Formation energy: theory against experiment

### IrF3 (R-3c)
| source | value | notes |
|---|---|---|
| lab | -1013 kJ/mol for Ir2F6, or -1.312 eV/atom | formation enthalpy, 0 K |
| DFT-PBE | -1.264 eV/atom | calculated |
| hybrid DFT (HSE06) | -1.502 eV/atom | calculated |
| DFT-PBEsol | -1.246 eV/atom | calculated |

### ordered inverse spinel Zn2TiO4
| source | value | notes |
|---|---|---|
| lab | -1649.8 kJ/mol, or -2.4427 eV/atom | formation enthalpy, tetragonal, 298 K |
| DFT-PBEsol | -2.168 eV/atom | calculated |
| r2SCAN+D3(BJ) | -2.375 eV/atom | calculated |
| DFT (r2SCAN) | -2.358 eV/atom | calculated |

### α-LiNH2 (I-4)
| source | value | notes |
|---|---|---|
| lab | -179.5 kJ/mol, or -0.4651 eV/atom | formation enthalpy, single crystal, 298 K |
| lab | -43.5 kcal/mol, or -0.4716 eV/atom | formation enthalpy, 298 K |
| lab | -186.3 kJ/mol, or -0.4827 eV/atom | formation enthalpy, powder |
| lab | -182 kJ/mol, or -0.472 eV/atom | formation enthalpy, tetragonal, 298 K |
| DFT-PBE | -0.501 eV/atom | calculated |
| hybrid DFT (HSE06) | -0.533 eV/atom | calculated |
| PBEsol+SOC | -0.56 eV/atom | calculated |

### CeTi2O6 (C2/m)
| source | value | notes |
|---|---|---|
| lab | -2949 kJ/mol, or -3.396 eV/atom | formation enthalpy, 298 K, oxide melt drop solution calorimetry |
| DFT-PBE | -3.175 eV/atom | calculated |
| DFT (r2SCAN) | -3.452 eV/atom | calculated |
| PBE0 | -3.316 eV/atom | calculated |

### Pr2O3 (P-3m1)
| source | value | notes |
|---|---|---|
| lab | -1810 kJ/mol, or -3.752 eV/atom | formation enthalpy, powder, 298.15 K, assessed solution calorimetry |
| lab | -1810 kJ/mol, or -3.751 eV/atom | formation enthalpy, powder, 298 K, solution calorimetry |
| lab | -1820 kJ/mol, or -3.78 eV/atom | formation enthalpy, A-type hexagonal, 298 K |
| MACE-MPA-0 (machine-learned potential) | -3.459 eV/atom | calculated |
| DFT-PBEsol | -3.435 eV/atom | calculated |
| DFT (r2SCAN) | -3.788 eV/atom | calculated |

### (NH4)2Fe(SO4)2·6H2O (P21/c)
| source | value | notes |
|---|---|---|
| lab | -3922 kJ/mol for Fe(NH4)2(SO4)2(H2O)6, or -1.042 eV/atom | formation enthalpy, monoclinic |
| r2SCAN+U+rVV10 | -1.121 eV/atom | calculated |

### AgSCN (C2/c)
| source | value | notes |
|---|---|---|
| lab | 21 kcal/mol, or 0.228 eV/atom | formation enthalpy, thiocyanate, 298 K |
| lab | 87.91 kJ/mol, or 0.2278 eV/atom | formation enthalpy |
| hybrid DFT (HSE06) | 0.202 eV/atom | calculated |
| DFT (r2SCAN) | 0.213 eV/atom | calculated |
| DFT-PBEsol | 0.255 eV/atom | calculated |

### BiTeI (P3m1)
| source | value | notes |
|---|---|---|
| lab | -82.58 kJ/mol, or -0.2853 eV/atom | formation enthalpy, 298 K, EMF data of Aliev and Babanly 2008 |
| DFT-PBEsol | -0.346 eV/atom | calculated |
| DFT (LDA) | -0.519 eV/atom | calculated |
| DFT (r2SCAN) | -0.421 eV/atom | calculated |

### Yb5Pb3 (P63/mcm)
| source | value | notes |
|---|---|---|
| lab | -462 kJ/mol, or -0.598 eV/atom | formation enthalpy, 298 K, Knudsen effusion mass spectrometry |
| DFT (r2SCAN) | -0.652 eV/atom | calculated |

### NbBe2 (Fd-3m)
| source | value | notes |
|---|---|---|
| lab | -61.09 kJ/mol, or -0.2111 eV/atom | formation enthalpy, 298.15 K |
| DFT-PBE | -0.186 eV/atom | calculated |
| r2SCAN+rVV10 | -0.208 eV/atom | calculated |
| DFT (r2SCAN) | -0.214 eV/atom | calculated |

### umangite (Cu3Se2)
| source | value | notes |
|---|---|---|
| lab | -96.8 kJ/mol, or -0.201 eV/atom | formation enthalpy, 298.15 K, mean of direct synthesis calorimetry and electrochemical cell results |
| lab | -96.8 kJ/mol, or -0.20065 eV/atom | formation enthalpy, 298 K |
| lab | -94.6 kJ/mol, or -0.1961 eV/atom | formation enthalpy, powder, 298.15 K, EMF |
| lab | -98.9 kJ/mol, or -0.205 eV/atom | formation enthalpy, powder, 298.15 K, calorimetry |
| DFT-PBE | -0.131 eV/atom | calculated |
| DFT (r2SCAN) | -0.191 eV/atom | calculated |
| DFT-PBEsol | -0.138 eV/atom | calculated |

### Ba(BrO3)2·H2O (C2/c)
| source | value | notes |
|---|---|---|
| lab | -243.84 kcal/mol for Ba(BrO3)2(H2O), or -0.88116 eV/atom | formation enthalpy, 298 K |
| OFR2 | -0.83 eV/atom | calculated |
| hybrid DFT (HSE06) | -0.755 eV/atom | calculated |
| DFT-PBEsol | -0.921 eV/atom | calculated |

### alpha-BeCl2 (Ibam)
| source | value | notes |
|---|---|---|
| lab | -490 kJ/mol, or -1.693 eV/atom | formation enthalpy, powder, 298 K, reaction calorimetry |
| lab | -494 kJ/mol, or -1.71 eV/atom | formation enthalpy, SiS2 type |
| lab | -489.9 kJ/mol, or -1.692 eV/atom | formation enthalpy, α', 298 K |
| DFT-PBE | -1.476 eV/atom | calculated |
| hybrid DFT (HSE06) | -1.56 eV/atom | calculated |
| PBE0 | -1.558 eV/atom | calculated |

### Li13Si4 (Pbam)
| source | value | notes |
|---|---|---|
| lab | -417 kJ/mol, or -0.254 eV per atom | formation enthalpy, at 298 K, from hydrogen sorption equilibria |
| lab | -416.5 kJ/mol, or -0.2539 eV/atom | formation enthalpy, powder, 298 K |
| DFT (r2SCAN) | -0.268 eV/atom | calculated |

### B1 ErAs
| source | value | notes |
|---|---|---|
| lab | -75.6 kcal/mol, or -1.64 eV/atom | formation enthalpy, NaCl structure |
| DFT-PBE | -1.3 eV/atom | calculated |
| SevenNet-0 (machine-learned potential) | -1.512 eV/atom | calculated |
| DFT (r2SCAN) | -1.799 eV/atom | calculated |

### Pd2Si (P-62m)
| source | value | notes |
|---|---|---|
| lab | -240.2 kJ/mol, or -0.8297 eV/atom | formation enthalpy |
| lab | -240 kJ/mol, or -0.828 eV/atom | formation enthalpy, 298 K |
| DFT-PBE | -0.689 eV/atom | calculated |
| hybrid DFT (HSE06) | -0.871 eV/atom | calculated |
| DFT (LDA) | -0.771 eV/atom | calculated |